Computed values

compound & symmetry & system & theory & remark & calculated band gap [eV] & experiment \\
\hline
Nb3Rh & Pm-3n & - & WC & - & 0.00 & band gap 0 eV (a metal, no gap) \\
TiCu$_3$Al$_2$ & P4/mmm & - & hybrid DFT (HSE06) & - & 0.00 & - \\
Ag$_6$Ga & C2/m & - & DFT-LDA & - & 0.00 & - \\
CdIn2GeO6 & R-3 & on the lattice of CdIn2SiO6 & TM & - & 1.21 & - \\
wurtzite indium(III) arsenide & - & -0.8% uniaxial deformation along [0001] & SCAN0 & - & 1.38 & InAs (wurtzite, P63mc): band gap 0.48 eV (nanostructure, 10 K, polarized photocurrent spectroscopy) \\
GaAlN2 & P4/mmm & -2% biaxial strain in the (100) plane & hybrid DFT (HSE06) & - & 2.80 & - \\
Ta2WMoC2 & Pm & - & HISS & - & 0.00 & - \\
Rb$_2$CdF$_6$ & Fm$\bar{3}$m & - & hybrid DFT (HSE06) & doubtful: a missing or small moment may come from starting with too little spin, or none & 0.00 & - \\
InGa$_6$P$_7$ & Imm2 & under biaxial strain of +2.4% in the (001) plane, other dimensions fixed & hybrid DFT (HSE06) & - & 2.09 & - \\
HfPt$_3$S$_8$ & P$\bar{3}$m1 & under biaxial strain of -3% in the (0001) plane & r²SCAN+D3(BJ) & - & 0.64 & - \\
RbSe & Immm & using the KSe cell parameters & GW (G₀W₀@PBEsol) & - & 3.04 & - \\
NbV4Ge & Cmmm & - & revTPSS & - & 0.00 & - \\